- BCCr (R-3m): rev-vdW-DF2 formation enthalpy 0.30 eV per atom
- Bi2Se (P-3m1), (10-10)-plane biaxial strain: -2.4%: GFN1-xTB (tight binding) E(ε) − E(0) 6.231 meV per atom, mean in-plane stress (negative in compression) -2.053 GPa
- GeO8Pb2Si (Cmm2): SevenNet-l3i5 (machine-learned potential) lowest ω_opt(Γ) (< 0 if imaginary) 74.86 cm-1
- 2H-indium monoarsenide: r²SCAN average volume per atom 28.3 Å^3/atom; vs experiment: InAs (F-43m): volume 27.79 Å³/atom (diffraction)